* ordered Mg0.2Zn0.8O (Cm, monoclinic), V_Zn^{×} (site 3 of 4), 30-atom cell, μi = μi(pure element): GGA-PBEsol formation energy E_f 5.7 eV
* Bi3SbSe3Te3, I_Se (next to 3 Bi) in a sheet, sublattice concentration 1/6: r²SCAN substitutional energy 0.4 eV
* TlYS2 (R-3m, rhombohedral), Cu_i^{×}, 28 atoms/cell: r²SCAN calculated largest energy gap near the Fermi level 1.786 eV, calculated energy gap between occupied and unoccupied states 0.000 eV
* CdI2-type platinum(IV) selenide, ultrathin sheet, number of layers: 3: LDA (VWN) (remark: doubtful) density of states N(E) averaged over approximately EF ± 0.2 eV 0.189 states/eV per atom
* ReO3-type scandium(III) fluoride: GGA-PBE lattice parameter a 4.063 Å, ρ_calc 2.524 g/cm³, mean distance to the closest neighbouring atom 2.032 Å, Sc–neighbour distance averaged over the 6 closest atoms 2.032 Å [experiment: a = 4.011 Å (cubic ReO3-type, synchrotron X-ray powder diffraction), density = 2.5 g/cm³]
* TiO2 (titanium(IV) oxide), (001)-oriented film, thickness ≈ 9 Å, S substituted for the outermost O: HSE calculated energy gap 3.2 eV
* alpha-molybdic oxide: PBE0@PBE calculated minimum direct energy gap 5.153 eV [experiment: MoO3 (orthorhombic alpha-MoO3, Pnma): smallest direct gap = 3.2 eV (nanostructure, diffuse reflectance spectroscopy)]
* Li3Au (Fm-3m, cubic), Mg_Li (next to 8 Li), sublattice concentration 1/24: LDA (remark: doubtful: it includes the strain energy of another functional's geometry) substitutional energy -0.1 eV
* rock-salt zirconium(III) nitride: WC density of states N(E) averaged over approximately EF ± 0.2 eV 0.324 states/eV per atom, ⟨vF⟩ 10.41 10⁵ m/s
* NbWS4 (P-6m2), neutral Nb vacancy, 24-atom cell: PBE+D3(BJ) density of states N(E) averaged over approximately EF ± 0.4 eV 0.280 states/eV per atom
* GeSiCSn (Pm), neutral Si vacancy (next to 4 Ge), 24-atom cell: r²SCAN density of states N(E) averaged over approximately EF ± 0.4 eV 0.124 states/eV per atom
* gray As (R-3m), sheet, 2 layers: LDA ionization energy 4.1 eV
* BaCl2, (001) film, about 9 Å thick, with Br for the outermost Cl: LDA electron affinity (EA) 2.1 eV
* NbTi3C4 (Pmmm, orthorhombic), N_C (site 3 of 3), sublattice concentration 1/16: r²SCAN density of states N(E) averaged over approximately EF ± 0.4 eV 0.256 states/eV per atom
* VTaSe4 (100) (Cmmm, orthorhombic), film 8.7 angstroms in thickness: GGA-PBE calculated energy gap 0.0 eV
* TaSiC2 (11-20) (R3m, rhombohedral), film 4.8 angstroms in thickness: GGA-PBEsol surface energy per unit area 2.1 J/m^2